Computed values

crystal & symmetry & case & experimental value & theory & remark & photon energy at which the absorption coefficient reaches 10 μm⁻¹ [eV] & R(589 nm) [%] & index of refraction n for 589 nm light & optical extinction coefficient at a wavelength of 589 nm & index of refraction n for 193 nm light & optical extinction coefficient at a wavelength of 193 nm \\
\hline
trigonal MgO & P3m1 & - & MgO (Fm-3m): refractive index = 1.715 (at 1529.52 nm, 296.45 K) & DFT (PBEsol) & - & 4.268 & 8.186 & 1.802 & 0.000 & 2.009 & 0.399 \\
chalcopyrite AgAlSe2 & I-42d & +0.8% uniaxial strain along [110] & unstrained AgAlSe2 (chalcopyrite, I-42d): refractive index = 2.47 & DFT (PBEsol) & - & 2.659 & 26.24 & 3.083 & 0.220 & 2.013 & 2.056 \\
tetragonal Pb$_4$MgSeTe$_4$ & I4/mmm & on the lattice of Pb4CdSeTe4 & - & DFT (PBEsol) & - & 1.233 & 63.41 & 5.308 & 4.271 & 1.448 & 1.781 \\
orthorhombic CoPS & Pmn2$_1$ & - & - & mBJ & - & 1.895 & 43.11 & 4.617 & 0.954 & 2.037 & 2.267 \\
tetragonal MgC$_2$ & P4$_2$/mnm & +1.6% biaxial strain in the (001) plane, other dimensions held & - & DFT (r2SCAN) & - & 4.962 & 13.09 & 2.134 & 0.000 & 2.875 & 1.901 \\
cubic FrKLuAgCl$_6$ & F$\bar{4}$3m & - & - & RS-DDH & - & 7.207 & 6.357 & 1.674 & 0.000 & 1.931 & 0.000 \\
spinel ZnGa$_2$O$_4$ & - & - & refractive index = 1.91 (spectroscopic ellipsometry) & DFT (r2SCAN) & - & 4.489 & 10.65 & 1.969 & 0.000 & 2.146 & 0.364 \\
monoclinic Li$_2$YAsO$_4$ & P2/m & - & - & hybrid DFT (HSE06) & - & 4.510 & 15.64 & 2.308 & 0.000 & 2.311 & 1.369 \\
trigonal BaZn$_2$As$_2$ & P$\bar{3}$m1 & +2% biaxial strain in the (0001) plane, other dimensions held & - & DFT (r2SCAN) & - & 1.704 & 41.19 & 4.061 & 1.417 & 1.141 & 2.275 \\
hexagonal InAl$_3$Se$_4$ & P6$_3$mc & on the lattice of InAl3Te4 & - & HSE06+D3(BJ) & - & 2.907 & 20.36 & 2.640 & 0.105 & 1.722 & 1.828 \\
CdAs2 & I4122 & +1% biaxial strain in the (110) plane & - & DFT (PBEsol) & - & 1.523 & 50.91 & 5.228 & 1.954 & 1.117 & 2.241 \\
trigonal KMoOsO$_6$ & P312 & on the lattice of KCrOsO6 & - & hybrid DFT (HSE06) & - & 2.754 & 18.37 & 2.500 & 0.000 & 1.425 & 1.016 \\
orthorhombic SiSe$_2$ & Ibam & at 4 GPa & - & r2SCAN+D3(BJ) & - & 3.236 & 22.46 & 2.802 & 0.001 & 2.998 & 2.210 \\
SrCu2O4 & I41/a & - & - & HSE03 & - & 2.284 & 28.81 & 3.311 & 0.139 & 1.308 & 0.710 \\
hexagonal Ca$_3$P$_2$ & P6$_3$/mmc & - & - & DFT (r2SCAN) & - & 2.573 & 24.13 & 2.922 & 0.150 & 1.388 & 1.456 \\
cubic Rb$_3$CoH$_6$ & Fm$\bar{3}$m & +2.4% biaxial strain in the (111) plane & - & DFT (r2SCAN) & - & 4.329 & 10.01 & 1.925 & 0.000 & 1.353 & 0.807 \\
cubic LaInO$_3$ & - & - & - & HLE17 & doubtful & 1.493 & 20.65 & 2.202 & 0.921 & 2.125 & 1.464 \\
2H-GaAs & - & +1.8% shear strain between [0001] and [1-100] & unstrained GaAs (F-43m): refractive index = 3.3 (below the gap) & DFT (r2SCAN) & - & 2.380 & 34.75 & 3.856 & 0.243 & 1.365 & 2.845 \\
β-BeO & - & +2% biaxial strain in the (100) plane & unstrained BeO (phase not stated): refractive index = 1.73 (at 589 nm, mean index) & DFT (r2SCAN) & - & 8.534 & 6.353 & 1.674 & 0.000 & 1.810 & 0.000 \\
tetragonal GeO & P4/nmm & - & GeO (amorphous): refractive index = 1.78 & hybrid DFT (HSE06) & - & 3.363 & 20.03 & 2.620 & 0.000 & 2.476 & 1.076 \\
Cu2BiSbS2Cl4 & Amm2 & - & - & DFT (r2SCAN) & - & 1.811 & 27.40 & 3.036 & 0.663 & 1.572 & 1.892 \\
trigonal SnPbMg$_2$Se$_2$Te$_2$ & P3m1 & -3% biaxial strain in the (0001) plane & - & DFT (PBEsol) & - & 1.972 & 39.58 & 4.277 & 0.684 & 1.353 & 1.964 \\
tetragonal AgCuIn$_2$S$_4$ & I$\bar{4}$2m & +1.12% shear strain between [001] and [110] & - & DFT (r2SCAN) & - & 1.959 & 24.36 & 2.802 & 0.602 & 2.316 & 1.665 \\
rhombohedral Sr$_8$SnPbO$_{12}$ & R$\bar{3}$ & -2% uniaxial strain along [11-20] & - & DFT (r2SCAN) & - & 3.575 & 11.72 & 2.041 & 0.000 & 2.148 & 0.946 \\